{"compound": "Cr6NiPt", "space_group": "Pm-3", "method": "PET-OMat-S (machine-learned potential)", "shear modulus (Hill average) [GPa]": 70.34, "Young's modulus (Hill average) [GPa]": 188.8, "elastic constant C11 [GPa]": 340.3, "elastic constant C12 [GPa]": 129.4, "elastic constant C44 [GPa]": 53.35, "Poisson's ratio (Hill average)": 0.342}
{"compound": "Li3TaSe4", "space_group": "I-42m", "method": "DFT-LDA", "remark": "without LO-TO splitting", "highest zone-center phonon frequency [cm⁻¹]": 342}
{"compound": "La5Cd2Sn", "space_group": "I4/mcm", "system": "-1.2% biaxial strain in the (001) plane", "method": "DFT (r2SCAN)", "lattice constant a [Å]": 8.714, "lattice constant c [Å]": 13.51, "density [g/cm³]": 6.722, "mean distance to the nearest neighbour [Å]": 3.260, "shortest distance from La to its first shell of neighbours [Å]": 3.270, "longest distance from La to its first shell of neighbours [Å]": 3.488}
{"compound": "Ag2CuAsSe4", "space_group": "Fmm2", "method": "DFT-LDA", "density of states within about 0.4 eV of the Fermi level [states/eV per atom]": 0.467}
{"compound": "NiCu6Al7", "space_group": "P2/m", "method": "DFT (PBEsol)", "lowest optical phonon at the zone centre (negative if imaginary) [cm⁻¹]": 54.08}
{"compound": "Hf2OCl5", "space_group": "I4/mmm", "method": "WC", "formation energy [eV per atom]": -2.17}
{"compound": "Cr3Pt", "space_group": "Pm-3m", "method": "rMS-RPBEl", "density of states within about 0.2 eV of the Fermi level [states/eV per atom]": 1.094, "mean Fermi velocity [10⁵ m/s]": 3.974}
{"compound": "TiNi3", "space_group": "P21/m", "method": "MEAM (force field)", "shear modulus (Hill average) [GPa]": 72.00, "Young's modulus (Hill average) [GPa]": 185.7, "energy relative to the I4/mmm structure [meV/atom]": -21.95, "Poisson's ratio (Hill average)": 0.289, "longitudinal speed of sound in a polycrystal [km/s]": 5.619, "transverse speed of sound in a polycrystal [km/s]": 3.059}
{"compound": "TaFe", "space_group": "Pm-3m", "system": "noncoplanar tetrahedral spin state", "method": "hybrid DFT (HSE06)", "largest spin moment on one atom [μB]": 1.946}
{"compound": "C8H18N2O4", "space_group": "C2/m", "system": "at 1 GPa", "method": "HSE06+D3(BJ)", "volume [Å³ per atom]": 7.7, "measured": "C8H18N2O4 (C2/m) at ambient pressure: volume 8.38 Å³/atom (298 K, diffraction)"}
{"compound": "BAl2Sb2As", "space_group": "P3m1", "method": "SevenNet-0 (machine-learned potential)", "formation energy [eV per atom]": 0.16}
{"compound": "TiMo4", "space_group": "C2/m", "system": "+2% biaxial strain parallel to (010)", "method": "EAM (force field)", "volume [Å³ per atom]": 16.4}
{"compound": "Mn2FePb3", "space_group": "Cmmm", "method": "hybrid DFT (HSE06)", "remark": "doubtful", "volume [Å³ per atom]": 23.5}
{"compound": "BN (boron nitride)", "space_group": "P-6m2", "system": "uniaxial strain ∥ [1-100]: +1%", "method": "hybrid DFT (HSE06)", "remark": "doubtful", "mean electron effective mass [electron masses]": 0.73}
{"compound": "YV2Al4", "space_group": "I4/mmm", "system": "keeping the YTi2Al4 lattice", "method": "DFT-LDA", "computed band gap [eV]": 0.00}
{"compound": "CaCo2Si2", "space_group": "I4/mmm", "method": "PBEsol+DMFT", "largest lasting moment of a d shell in the paramagnet [μB]": 0.099, "largest instantaneous moment of a d shell [μB]": 1.350, "mass enhancement of the quasiparticles": 1.211}
{"compound": "ordered Mg0.125Hg0.5Zn0.375Se", "space_group": "P3m1", "system": "keeping the MgHg4Zn3S8 lattice", "method": "DFT (PBEsol)", "computed band gap [eV]": 0.16}
{"compound": "Ta4Mo3Ir", "space_group": "Pmmm", "system": "+2.4% biaxial strain in the (001) plane", "method": "hybrid DFT (HSE06)", "computed band gap [eV]": 0.00}
{"compound": "Ag2MnSiS4", "space_group": "I-42m", "system": "spins up-up-down", "method": "vdW-DF2", "net magnetic moment [μB per atom]": 0.21}
{"compound": "SrCoF6", "space_group": "R-3m", "method": "PET-OMat-S (machine-learned potential)", "lowest optical phonon at the zone centre (negative if imaginary) [cm⁻¹]": -62.23}
{"compound": "spinel magnesium scandium sulfide", "system": "uniaxial strain ∥ [001]: +1.5%", "method": "DFT (PBEsol)", "volume [Å³ per atom]": 21.2, "measured": "unstrained MgSc2S4 (Fd-3m): volume 21.43 Å³/atom (diffraction)"}
{"compound": "SrAuO2", "space_group": "Cmmm", "method": "DFT (PBEsol)", "bulk modulus [GPa]": 100}
{"compound": "SrBaBi", "space_group": "I4/mmm", "method": "DFT (r2SCAN)", "volume [Å³ per atom]": 41.5}
{"compound": "HfRhIn5", "space_group": "P4/mmm", "method": "MACE-MPA-0 (machine-learned potential)", "volume [Å³ per atom]": 22.1}